First-principles data

Calculations on BeHgS2 in R3m with DFT-PBEsol yield a calculated Eg^dir of 0.827 eV.
Calculations on Pb3Ge4 in R-3m with DFT-PBEsol yield a bulk modulus of 43 GPa.
Calculations on arsenic triselenide in R-3m ((0001)-plane biaxial strain: +1.2%) with HSE06+D3 yield an a-axis length of 3.787 Å, a c-axis length of 27.88 Å, a D_calc of 5.563 g/cm3, a nearest-neighbor distance averaged over all atoms of 2.645 Å, a minimum first-shell coordination distance d_min of Se of 2.610 Å and a longest Se–neighbour distance in the first coordination sphere of 2.786 Å. In experiments on unstrained As2Se3 (monoclinic, P21/c), the density is 4.85 g/cm³ (single crystal, 293 K).
With DFT-HSE06, we obtain for In3Sn2GeSb3 in R3 a bulk modulus of 36 GPa.
With PET-OMat-S (machine-learned potential), we obtain for TiNbRuAl5 in P4/mmm a single-crystal elastic constant C44 of 67.39 GPa, a νH of 0.279, a vL (polycrystal) of 6.406 km/s, an aggregate shear-wave velocity VS of 3.547 km/s and a Debye temperature (elastic) of 471.2 K.
With DFT-HSE06, we obtain for Ge2Sn4SiC in Amm2 (+1.6% uniaxial strain along [100]) a lowest optical-branch frequency at the BZ center (negative for an imaginary mode) of 47.78 1/cm.
Calculations on PdNiIn3 in P3m1 with DFT-r2SCAN yield a formation energy from the elements of -0.4 eV/atom.
Calculations on wurtz-stannite Cu2CdSiSe4 (uniaxial strain ε = +3% along [010]) with DFT-r2SCAN (remark: without LO-TO splitting) yield a highest optical phonon frequency at Γ of 407 1/cm.
Calculations on Mo2BGe in P63/mmc with PET-OMat-S (machine-learned potential) yield a formation energy from the elements of -0.3 eV/atom.
With AM05, we obtain for niobium arsenide in P4/nmm (in the HfAs lattice) a calculated band-gap energy of 0.0 eV. Experimentally, unstrained NbAs (I41md) has a band gap of 0 eV (a metal, no gap).
With DFT-r2SCAN, we obtain for CaMgZnAl in F-43m (P = 4.5 GPa) (remark: without LO-TO splitting) a highest optical phonon frequency at Γ of 290 1/cm.
With GW (G0W0 from r2SCAN), we obtain for LaInCu2O4 in P-3m1 a calculated Eg^dir of 1.761 eV.